Calculated properties

At the r²SCAN+U level, the manganese titanium oxide MnTi4O10 in I41/a shows an E_f of -2.98 eV per atom.
At the r²SCAN+rVV10 level, Os3Ge3As4 in R-3m (spin-unpolarized) shows an E_f of -0.06 eV per atom.
At the r2SCAN level, intermetallic Ta3W5Pt in P4/nmm shows an E_f of -0.22 eV per atom.
According to OFR2, intermetallic CoNi2 in P-3m1 has an E_f of 0.00 eV per atom.
According to r2SCAN, the hafnium germanide HfGe in Pnma has an E_f of -0.68 eV per atom.
At the rev-vdW-DF2 level, chalcostibite CuSbS2 in Pnma shows an E_f of -0.30 eV per atom. When it is measured, the formation enthalpy is -119 kJ/mol, or -0.308 eV/atom (298 K, EMF).
At the r²SCAN+rVV10 level, Ga2S3 in Cmc21 shows an E_f of -0.79 eV per atom. Experimentally, Ga2S3 (Cc) has a formation enthalpy of -516 kJ/mol, or -1.07 eV/atom (298 K, thermochemical tables).
At the r2SCAN level, intermetallic LiCoAl2 in P4/mmm shows an E_f of -0.33 eV per atom.
According to r²SCAN+rVV10, Mg6Ni3CdZn2Sb3Te6 in P3m1 has an E_f of -0.64 eV per atom.
At the r2SCAN level, the mercury tungsten oxide Hg3WO5 in P3 shows an E_f of -1.17 eV per atom.
At the r²SCAN+rVV10 level, Ba2SrTeO6 in I4/m shows an E_f of -2.65 eV per atom.
According to r²SCAN+rVV10, the rubidium niobium selenide RbNbSe2 in P63/mmc has an E_f of -1.16 eV per atom.
According to r²SCAN+rVV10, Ca3C12BrF in P3m1 has an E_f of -0.60 eV per atom.
At the r2SCAN level, Rh5Cd2SiB2 in Pmm2 (spin-unpolarized) shows an E_f of -0.45 eV per atom.
According to r2SCAN, PbSbF7 in P21/c has an E_f of -2.57 eV per atom.
At the r2SCAN level, vasilite (Pd16S7) shows an E_f of -0.16 eV per atom. Measurements on it find a formation enthalpy of -579 kJ/mol (give or take 0.016, at 298 K, by high-temperature mixing calorimetry).
At the r2SCAN level, Ti33Ge2Si13 in F222 shows an E_f of -0.63 eV per atom.
According to r2SCAN, the barium titanium niobium oxide Ba4Ti2Nb4O13 in Fmm2 has an E_f of -3.01 eV per atom.
At the r2SCAN level, CoNbO4 in I41md shows an E_f of -2.17 eV per atom.
At the r²SCAN+rVV10 level, orthorhombic lithium gallium selenide shows an E_f of -1.04 eV per atom.
According to r2SCAN, wittichenite BiCu3S3 has an E_f of -0.29 eV per atom. In the lab, it shows a formation enthalpy of -209.9 kJ/mol (298 K, EMF).
At the r2SCAN level, InGaTa4Te4 in Pbam shows an E_f of -0.38 eV per atom.
According to r2SCAN, MoNi20Zn2B6 in F-43m has an E_f of -0.26 eV per atom.
According to r2SCAN, KNiP in P4/nmm has an E_f of -0.51 eV per atom.
At the r²SCAN+D4 level, Ta2Sb3S4 in P21/m shows an E_f of -0.78 eV per atom.
At the HSE06 level, Ra2SnO4 in I4/mmm shows an E_f of -2.27 eV per atom.
At the r2SCAN level, the barium niobium oxide Ba5Nb3O13 in P-3 shows an E_f of -3.06 eV per atom.
At the PBEsol level, intermetallic Hf3Sn in P63/mmc shows an E_f of -0.29 eV per atom.
At the r2SCAN level, Rh2Pd5Au6Hg2Cd12 in Cmmm shows an E_f of -0.26 eV per atom.
According to r2SCAN, intermetallic Ta7Nb2Bi2 in I4/mmm has an E_f of -0.01 eV per atom.
At the r2SCAN level, TcSn15Ge31Si16O in P1 shows an E_f of 0.05 eV per atom.
According to r²SCAN+D4, (C16H17ONSe)(C16H17O2N) in P1 has an E_f of -0.09 eV per atom.